monoclinic ordered Mg0.25Zn0.25Cd0.5Te in Cm, (010) in-plane biaxial strain of +3%
functional: PBEsol
remark: doubtful
mean electronic relative permittivity: 8.166
long-wavelength refractive index (mean over directions): 2.858

NbCr3 in Immm
functional: PBEsol
transverse speed of sound in a polycrystal: 3.425 km/s
elastic Debye temperature: 488.7 K

In2Al2AsBi3 in P3m1
functional: optB88-vdW
volume: 34.5 Å³/atom

tetragonal gold monofluoride (AuF) in I41/amd
functional: GLLB-SC
mean electron mass: 1.77 m_e

monoclinic Ga3V2 in C2/m
functional: r2SCAN
mean distance from the Ga site to its first shell of neighbours: 2.816 Å

tetragonal SnCuLiMgS4 in I-4, (001) in-plane biaxial strain of +3%
functional: HSE06
lattice constant a: 5.732 Å
lattice constant c: 10.64 Å
density: 3.247 g/cm³
mean distance to the nearest neighbour: 2.389 Å
shortest distance from Cu to its first shell of neighbours: 2.353 Å
longest distance from Cu to its first shell of neighbours: 2.353 Å

ScAlN2 in I41/amd, at 4 GPa
functional: RS-DDH
calculated band gap: 1.92 eV

tetragonal NiAg2GeS4 in I-4
functional: HSE06
largest spin moment on one atom: 1.319 μB

orthorhombic MgNa2BrClI2 in Immm
functional: PET-MAD-S 1.6+D3(BJ) (machine-learned potential)
volume: 29.8 Å³/atom

monoclinic potassium aurate(III) (KAuO2) in C2/m
functional: PBEsol+D3(BJ)
volume: 15.6 Å³/atom
experiment: KAuO2 (Pmmm): volume 15.75 Å³/atom (diffraction)

monoclinic scandium sesquitelluride (Sc2Te3) in C2/c, pressurized to 4 GPa
functional: PBEsol
remark: without LO-TO splitting
top optical phonon: 267 cm-1

orthorhombic Cu3HfSe2S2 in Cmm2
functional: AM05
volume: 21.6 Å³/atom